{"formula": "TiPd₆Ge₃Si₃", "sg": "P-6m2", "xc": "DFT-r2SCAN", "magnetization M [μ_B/atom]": 0.1}
{"formula": "PtFe₂", "sg": "P-3m1", "xc": "LAK", "magnetization M [μ_B/atom]": 2.1}
{"formula": "MgCoO₂", "sg": "Pmn2₁", "xc": "r²SCAN+rVV10", "remark": "not the ground state", "magnetization M [μ_B/atom]": 0.8}
{"formula": "MnFeNiO₄", "sg": "Imma", "case": "uniaxial [100] strain of -0.8%", "xc": "DFT-PBEsol", "magnetization M [μ_B/atom]": 0.1}
{"formula": "Ti₂CrMoAl₁₂", "sg": "P4/mmm", "case": "uniaxial [100] strain of +1.5%", "xc": "DFT-r2SCAN", "magnetization M [μ_B/atom]": 0.1}
{"formula": "Fe₂Co₆NiSi₃", "sg": "I4/mmm", "xc": "WC", "magnetization M [μ_B/atom]": 1.0}
{"formula": "RbK₂CrO₃", "sg": "C2/m", "xc": "DFT-r2SCAN", "magnetization M [μ_B/atom]": 0.0}
{"formula": "MgMnPCl", "sg": "R3m", "xc": "DFT-PBE", "remark": "not the ground state", "magnetization M [μ_B/atom]": 1.1}
{"formula": "La₂MnAlO₆", "sg": "P4/mmm", "case": "at a pressure of 5 GPa", "xc": "DFT-PBEsol", "remark": "doubtful", "magnetization M [μ_B/atom]": 0.4}
{"formula": "SnNiBr₄", "case": "2D slab", "xc": "DFT-PBE", "magnetization M [μ_B/atom]": 0.3}
{"formula": "LaTiO₂Te", "sg": "P4/mmm", "xc": "PW91+U", "magnetization M [μ_B/atom]": 0.1}
{"formula": "VSnS4", "sg": "P-3m1", "case": "-2% uniaxial strain along [1-100]", "xc": "PBE+D3(BJ)", "magnetization M [μ_B/atom]": 0.2}
{"formula": "calcite-type iron carbonate", "xc": "DFT-PBEsol", "magnetization M [μ_B/atom]": 0.8}
{"formula": "MnZn₄S₅", "sg": "P3m1", "xc": "DFT-PBE", "magnetization M [μ_B/atom]": 0.5}
{"formula": "BaTi₂Sb₂S", "sg": "P4/mmm", "case": "uniaxial [001] strain of +1.6%", "xc": "DFT-PBE", "magnetization M [μ_B/atom]": 0.3}
{"formula": "Hf₂CoCu", "sg": "P4/mmm", "case": "cell parameters taken from Ti₂CoCu", "xc": "DFT-PBE", "magnetization M [μ_B/atom]": 0.0}
{"formula": "Eu₂STe", "sg": "P4/mmm", "case": "uniaxial [001] strain of +2%", "xc": "DFT-HSE06", "magnetization M [μ_B/atom]": 3.5}
{"formula": "Mn₂Co", "sg": "Fmmm", "xc": "DFT-r2SCAN", "magnetization M [μ_B/atom]": 1.7}
{"formula": "WVS2Te2", "sg": "P3m1", "xc": "rVV10", "magnetization M [μ_B/atom]": 0.1}
{"formula": "Co₂Pt₃PdNi₂", "sg": "Pmm2", "case": "(100) in-plane biaxial strain of -3%", "xc": "DFT (LDA)", "magnetization M [μ_B/atom]": 0.8}
{"formula": "FeCoO₂", "sg": "P4/mmm", "case": "(001) in-plane biaxial strain of -1.5%", "xc": "DFT-PBEsol", "remark": "not the ground state", "magnetization M [μ_B/atom]": 1.7}
{"formula": "Co (cobalt)", "sg": "Fm-3m", "xc": "DFT-r2SCAN", "magnetization M [μ_B/atom]": 1.8, "measured": "saturation moment per atom = 1.7 μB (fcc, approximate value)"}
{"formula": "stannite CFTS", "xc": "DFT (LDA)", "magnetization M [μ_B/atom]": 0.4}
{"formula": "LaCrGe₃", "sg": "P6₃/mmc", "case": "(11-20) in-plane biaxial strain of +1.5%", "xc": "DFT-PBE", "magnetization M [μ_B/atom]": 0.3, "measured": "unstrained LaCrGe3 (hexagonal, P63/mmc): saturation moment per atom = 0.25 μB"}